## CsPdTe in C2/m
SevenNet-0 (machine-learned potential) results
mean atomic volume: 37.5 Å³ per atom

## BaSrGe in F-43m
hybrid DFT (HSE06) results
mean atomic volume: 40.9 Å³ per atom

## RuRhCoNi2 in Cm
DFT (r2SCAN) results
mean atomic volume: 12.1 Å³ per atom

## CaLaSe2 in I4_1/amd
PET-OMAD-S (machine-learned potential) results
mean atomic volume: 26.3 Å³ per atom

## NaMg2AlSe4 in I-42m
WC results
mean atomic volume: 26.6 Å³ per atom

## YRuSb2 in P4/nmm
r²SCAN+SOC results
mean atomic volume: 23.0 Å³ per atom

## Cd4OSe2S in Pc
DFT-PBEsol results
mean atomic volume: 23.9 Å³ per atom

## MoCoSi in Pnma
r²SCAN+rVV10 results
mean atomic volume: 12.3 Å³ per atom

## Ru3Pt2Ni in Cm
DFT (r2SCAN) results
mean atomic volume: 13.7 Å³ per atom

## CaIr2B2 in Fddd
r²SCAN+SOC results
mean atomic volume: 14.6 Å³ per atom
measured: volume 14.59 Å³/atom (diffraction)

## Ag5Cu4 in Fmm2
MACE-MPA-0 (machine-learned potential) results
mean atomic volume: 15.4 Å³ per atom

## YNi4Sn6 in I-42m
DFT (r2SCAN) results
mean atomic volume: 19.4 Å³ per atom

## ZrIr2Zn in Fm-3m
DFT-PBEsol results
mean atomic volume: 15.4 Å³ per atom

## YScO3 in R-3
MACE-MPA-0+D3(BJ) (machine-learned potential) results
mean atomic volume: 13.1 Å³ per atom

## Zn6S2Te3Se in P1
DFT-PBEsol results
mean atomic volume: 23.7 Å³ per atom

## Ba4TeSeI2 in Cmmm
DFT-PBEsol results
mean atomic volume: 39.1 Å³ per atom